Calculated properties

| compound | space group | functional | remark | result | observed |
|---|---|---|---|---|---|
| K2Mo2O7 | P-1 | PBE0 | of the electrons alone, at long wavelengths | index of refraction (n) 1.70; refractive index anisotropy (Δn) 0.182 | - |
| Os | P63/mmc | r2SCAN+D3 | - | C33 911 GPa; C44 280 GPa; C66 281 GPa | C33 819.9 GPa (single crystal, 300 K), C44 270 GPa (single crystal), C66 268 GPa (single crystal) |
| Ti3GeC2 | P63/mmc | AM05 | - | net spin moment 0.0 μB/atom | - |
| trigonal BaCu2GeS4 | P3121, #152 | revTPSS | - | formation enthalpy -0.8 eV/atom | - |
| orthorhombic Pd2Ga | Pnma, #62 | BLYP | - | cell volume per atom 16 A^3/atom | volume 14.54 Å³/atom (diffraction) |
| tetragonal Ba2Cu3O4Cl2 | I4/mmm, #139 | LAK | - | computed band gap 0.2 eV | - |
| orthorhombic Cs2CrO4 | Pnma, #62 | BLYP | - | unit cell dimension a 8.707 Å; b-axis length 6.573 Å; lattice constant c 11.705 Å | a = 8.363, b = 6.226, c = 11.135 Å (diffraction, on the paper's own axes) |
| orthorhombic Ni2Si | Pnma, #62 | r²SCAN | - | unit cell dimension a 4.935 Å; b-axis length 3.698 Å; lattice constant c 7.006 Å | a = 4.992, b = 3.741, c = 7.061 Å (on the paper's own axes) |
| Cu3Au-type PdAu3 | - | vdW-DF2 | - | cell volume per atom 20 A^3/atom | - |
| Cr2AlC MAX phase | P63/mmc, #194 | vdW-DF2 | - | cell volume per atom 12 A^3/atom | - |
| PdCrO2 | R-3m | r2SCAN+rVV10 | - | C33 564 GPa; C44 46.8 GPa; C66 75.2 GPa | - |
| Heusler Ni2HfGa | - | r2SCANh | - | cell volume per atom 14 A^3/atom | volume 13.81 Å³/atom (diffraction) |
| rhombohedral Bi2Se3 | - | r2SCAN+D4, Reuss's bound, as under hydrostatic pressure | - | bulk modulus 27 GPa | bulk modulus 53 GPa (rhombohedral tetradymite, 300 K, high-pressure powder XRD) |
| B2 RuGa | - | HSE | - | net spin moment 0.1 μB/atom | - |
| rhombohedral KBiSe2 | R-3m, #166 | r2SCANh | - | unit cell dimension a 4.270 Å; lattice constant c 23.071 Å | a = 4.264, c = 23.029 Å (298 K, synchrotron powder diffraction) |
| tetragonal Cr5Si3 | I4/mcm, #140 | HSEsol | - | net spin moment 0.0 μB/atom | - |